Calculated properties

[SevenNet-l3i5 (machine-learned potential)] IrPTe (P21/c): ΔE_f = -0.52 eV atom⁻¹
[HSE06] Ta4AlC3 MAX phase, lanthanum on the tantalum site (La_{Ta}) (6-fold site), 4.17% La: density of states within about 0.4 eV of the Fermi energy = 0.223 states/eV per atom
[PET-OMat-S (machine-learned potential)] VCoAs (#62): mean atomic volume = 12.8 Å³/atom
[r2SCAN] Ti2MnIr2NiAl2 (#115), gold on the iridium site (Au_{Ir}) (site 1 of 2), 1 in 8: density of states within about 0.4 eV of the Fermi energy = 0.365 states/eV per atom
[HSE06@PBE] Mg2SSe (Pmmn), (100) surface, 3.8 Å film: calculated smallest valence-to-conduction band gap at the same k-point = 2.897 eV
[vdW-DF3-opt2] (110)-oriented MgScIrNi surface (#216), 4.4 Å film: calculated E_gap = 0.00 eV
[HISS] Fe10CoNi (P-1): calculated E_gap = 0.00 eV
[r2SCAN] PbCl2F (#139): reciprocal of the direction-averaged inverse hole effective mass = 0.550 m_0
[r2SCAN] TiNbMo5 (#42): mean atomic volume = 16.1 Å³/atom
[SevenNet-0 (machine-learned potential)] SrZnO2 (Cmcm): mean atomic volume = 14.3 Å³/atom [measured: SrZnO2 (Pnma): volume = 13.90 Å³/atom (diffraction)]
[PBEsol] BeAg2SnS4 (#121), gallium on the tin site (Ga_{Sn}), 1 in 4: calculated largest energy gap near the Fermi level = 0.321 eV, calculated energy separation between the highest filled and lowest empty states = 0.000 eV
[r2SCAN] (100)-oriented VCr2Mn surface (#139), 6.0 Å film (remark: doubtful: it includes the strain energy of another functional's geometry): E_surf = 2.34 J m-2
[HSE06] Cd4Se3Te (#7), antimony on the selenium site (Sb_{Se}) (site 1 of 3), 1 in 12 (remark: doubtful: it includes the strain energy of another functional's geometry): substitution energy = 2.53 eV
[r2SCAN] full-Heusler TiPd2Sn, platinum on the palladium site (Pt_{Pd}), 1 in 16: lattice parameter a = 6.424 Å, ⟨d⟩ from the doped site to its 8 NNs = 2.743 Å, change in average atomic volume = 0.273 %
[PET-OMat-S (machine-learned potential)] MgHgZn2S4 (#160): mean atomic volume = 22.5 Å³/atom
[HSE06] CaCuW2O8 (#2), phosphorus on the oxygen site (P_{O}) (site 4 of 4), 1 in 32 (remark: doubtful): calculated largest energy gap near the Fermi level = 1.749 eV
[MACE-MPA-0 (machine-learned potential)] Hg3Zn5S6Se2 (P3m1), neutral Se vacancy (site 1 of 2), 48-atom cell, from the pure elements: defect formation enthalpy ΔH_f = 0.74 eV
[HSE06] TaV5C4 (C2/m), (100) surface, 18.4 Å film: calculated E_gap = 0.00 eV
[r2SCAN] Sr2CoNbO6 (#225), neutral interstitial lithium atom (Li_{i}), 40-atom cell, from the pure elements (remark: doubtful: the cells may be in different spin or electronic states, so their differences needn't come from the stated change): defect formation enthalpy ΔH_f = 2.80 eV
[r2SCAN] Zn6SSe5 (#25): lattice parameter a = 3.973 Å, lattice parameter b = 11.93 Å, cell parameter along the c axis = 5.614 Å
[PBEsol] TaSn2Se6, neutral selenium on the tin site (Se_{Sn}) in a sheet, 27-atom cell: E_vac − E_F = 5.12 eV
[vdW-DF-cx] InSbSe3 (P3m1), sheet, 3 layers: calculated E_gap = 0.17 eV [measured: bulk InSbSe3 (Pnma): band gap = 0.92 eV (optical measurement)]
[r2SCAN] (100)-oriented O'3-sodium nickel oxide surface (#12), 7.5 Å film: largest local magnetic moment (spin contribution) = 0.858 μB
[PET-OMAD-S (machine-learned potential)] Mg2Cd4SeS4Te (#8): ΔE_f = -0.78 eV atom⁻¹
[PET-MAD-S 1.6 (machine-learned potential)] (100)-oriented SrTaIr surface (#129), 6.8 Å film: E_surf = 1.54 J m-2
[r2SCAN] BaAuAl2Ge (I4mm), neutral Ge vacancy, 25-atom cell: avg. 1NN radial relaxation around the defect (+ outward, − inward) = 0.104 Å, largest host-atom relaxation distance = 0.296 Å
[PBEsol] BaSrNiPtPb6 (#38): calculated E_gap = 0.00 eV
[r2SCAN] VMnCoSi (#216), niobium on the vanadium site (Nb_{V}), 1 in 8 (remark: doubtful): density of states within about 0.4 eV of the Fermi energy = 0.472 states/eV per atom, spin polarization around the Fermi energy = 95.56 %, net spin magnetization integrated over the cell = 8 μB, largest local magnetic moment (spin contribution) = 1.052 μB
[r2SCAN] (100)-oriented RuNi4Al5 surface (#12), 11.8 Å film: density of states within about 0.2 eV of the Fermi energy = 0.410 states/eV per atom
[SevenNet-0 (machine-learned potential)] (100)-oriented AuAg2 surface (#71), 7.1 Å film: E_surf = 0.86 J m-2
[r2SCAN] HfGe4SiN8 (R3m), neutral Ge vacancy (4-fold site), 28-atom cell: largest local magnetic moment (spin contribution) = 0.634 μB
[optB86b-vdW] (100)-oriented SrScHfPt2 surface (#119), 9.1 Å film: density of states within about 0.2 eV of the Fermi energy = 1.129 states/eV per atom